hexagonal ordered LuIn$_{0.5}$Ga$_{0.5}$O$_3$ (P$\bar{6}$m2, hexagonal) by HSE06@PBE -> calculated bandgap energy 3.95 eV
trigonal Co3 Cu3 Ni4 (P3m1, trigonal), +2% (0001) biaxial strain, out-of-plane dimension fixed by r²SCAN -> calculated bandgap energy 0.00 eV
CsCl-type RuV by GGA-PBE -> calculated bandgap energy 0.00 eV [experiment: band gap 0 eV (CsCl type, a metal, no gap)]
lime (CaO) by GGA-PBEsol -> calculated bandgap energy 3.55 eV [experiment: band gap 6.9 eV (direct, from optical data)]
In8GeSiO16 (P-1) by HSE06@PBE -> calculated bandgap energy 2.66 eV
BiTeCl (P63mc), +0.75% uniaxial strain along [0001] by GW (G0W0@PBE) -> calculated bandgap energy 1.87 eV [experiment: unstrained BiTeCl (polar hexagonal layered, P63mc): band gap 0.7 eV (optical spectroscopy)]
Ga5AlN6 (R3) by DFT-LDA -> calculated bandgap energy 2.41 eV
SnGeSiSe6 (Cc) by HSE06@PBE -> calculated bandgap energy 2.05 eV
tetragonal Al2 Ni1 Ta1 (I4/mmm, tetragonal) by DFT-LDA -> calculated bandgap energy 0.00 eV
orthorhombic Al1 Cd1 In1 O4 (Imma, orthorhombic) by MS2 -> calculated bandgap energy 1.53 eV
orthorhombic Ir2 Nb1 O8 Ru1 (Imm2, orthorhombic), sheared by +3% between the [100] and [010] axes by GGA-PBEsol -> calculated bandgap energy 0.00 eV
Ge2Ga2Te5 (P-3m1), +3% biaxial strain in the (0001) plane, other dimensions held by GGA-PBEsol -> calculated bandgap energy 0.00 eV
ZrGeO4 (Cmmm) by GGA-PBEsol -> calculated bandgap energy 1.23 eV
HfZr (P-6m2), +2% biaxial strain in the (0001) plane, other dimensions held by r²SCAN -> calculated bandgap energy 0.00 eV
HfO2 (P42/nmc) by GW (G0W0@LDA) -> calculated bandgap energy 6.50 eV [experiment: HfO2 (phase not stated): band gap 5.5 eV]
triclinic As1 Cd4 Cl2 P1 (P1, triclinic) by GGA-PBEsol -> calculated bandgap energy 0.29 eV
L12 ScIr3 (Pm-3m), on the lattice of ScPt3 by r²SCAN -> calculated bandgap energy 0.00 eV
rhombohedral C1 N1 Ti2 (R$\bar{3}$m, rhombohedral), (0001) biaxial strain, ε = +1% by TPSS -> calculated bandgap energy 0.00 eV
GaN (R-3m) by LAK -> calculated bandgap energy 1.33 eV [experiment: GaN (hexagonal): band gap 3.4 eV (298 K, direct, approximate)]
hexagonal Br2 Cl1 K3 (P$\bar{6}$m2, hexagonal) by HSE06@PBE -> calculated bandgap energy 5.59 eV
zincblende AlAs by GGA-PBEsol -> calculated bandgap energy 1.38 eV [experiment: band gap 2.2 eV (zinc blende, 300 K)]
InAlSb2 (P-4m2), +1% uniaxial strain along [100], other dimensions held by GGA-PBEsol -> calculated bandgap energy 0.39 eV
valentinite (Sb$_2$O$_3$) by PBEsol+D3 -> calculated bandgap energy 1.98 eV [experiment: optical gap 3.3 eV (orthorhombic)]
monoclinic Ca2 O5 Te1 (C2/c, monoclinic), constrained to the Pb$_2$TeO$_5$ lattice by LAK -> calculated bandgap energy 2.77 eV
PdNi5GeSi5 (Pmm2) by GGA-PBEsol -> calculated bandgap energy 0.00 eV
SrZrO3 (P4/mbm) by HSE06@PBE -> calculated bandgap energy 5.19 eV
cubic BaTiO$_3$ (Pm$\bar{3}$m, cubic) by GLLB-SC -> calculated bandgap energy 3.79 eV [experiment: band gap 3.41 eV (thermal gap from high-temperature equilibrium conductivity (above 600 C), conductivity minimum vs PO2)]
trigonal S1 Se1 W1 (P$\bar{3}$m1, trigonal), P$\bar{3}$m1 ordered phase, 15% dissimilar pairs by PBE0@PBE -> calculated bandgap energy 1.95 eV [experiment: S1 Se1 W1 (P3m1): optical gap 1.89 eV (film, 1 layer, 4 K, reflectance contrast and photoluminescence)]
tetragonal Al1 In1 Mn1 Ni1 (P4/mmm, tetragonal), +3% (001) biaxial strain, out-of-plane dimension fixed by GGA-PBEsol -> calculated bandgap energy 0.00 eV
hexagonal S1 Tl2 (P6$_3$/mmc, hexagonal) by GGA-PBE -> calculated bandgap energy 0.00 eV [experiment: S1 Tl2 (R-3): band gap 1.0 eV (approximate)]
monoclinic ordered Mg$_{0.5}$Zn$_{0.5}$WO$_4$ (P2, monoclinic) by HSE06@PBE -> calculated bandgap energy 4.87 eV
orthorhombic Co1 Ni4 Si10 (Immm, orthorhombic) by r2SCAN+rVV10 -> calculated bandgap energy 0.00 eV